First-principles data

Task: estimate the DFT-PBE result for rhombohedral Ga₆AlP₇ (R3m, No. 160) (+1% uniaxial strain along [11-20]).
Answer: atomic volume 21 Å³ per atom

Task: estimate the DFT-PBE result for orthorhombic PbSi₄CGe₄ (Imm2, No. 44) (+3% biaxial strain in the (001) plane).
Answer: atomic volume 22 Å³ per atom

Q: What does DFT (r2SCAN) give for tetragonal Zn₂SeS (P4̄m2, No. 115)?
A: The atomic volume is 21 Å³ per atom.

Task: estimate the r2SCAN+D3(BJ)-ATM result for orthorhombic Ga₃PSb₂ (Imm2, No. 44).
Answer: atomic volume 25 Å³ per atom

Q: What does PBE+D3(BJ) give for TaAsCl (R3m) (at 1 GPa)?
A: The atomic volume is 19 Å³ per atom.

Task: estimate the DFT (r2SCAN) result for tetragonal Ti₃TaNb₄Ru₈ (P4mm, No. 99).
Answer: atomic volume 15 Å³ per atom

Task: estimate the CHGNet 0.3.0+D3(BJ) (machine-learned potential) result for tetragonal CdMg₂ZnTe₄ (P4̄2m, No. 111) (-1% uniaxial strain along [100]).
Answer: atomic volume 32 Å³ per atom

Experimentally, Sr2GaTaO6 (I4/m) has a volume of 12.27 Å³/atom (298 K, diffraction).
Q: What does DFT-PBE give for tetragonal Sr₂GaTaO₆ (I4/m, No. 87)?
A: The atomic volume is 13 Å³ per atom.

Task: estimate the PW91 result for B1 HfC (-0.5% biaxial strain in the (001) plane).
Answer: atomic volume 13 Å³ per atom

Task: estimate the DFT-PBEsol result for tetragonal HfZr₃O₈ (P4̄m2, No. 115) (-0.8% biaxial strain in the (110) plane).
Answer: atomic volume 11 Å³ per atom

Q: What does PBE+D3(BJ) give for Cd2Zn2S3Se (P3m1) (+3.6% uniaxial strain along [1-100])?
A: The atomic volume is 23 Å³ per atom.

Q: What does PET-MAD-S 1.6 (machine-learned potential) give for monoclinic InGaAlSb₃ (Cm, No. 8)?
A: The atomic volume is 31 Å³ per atom.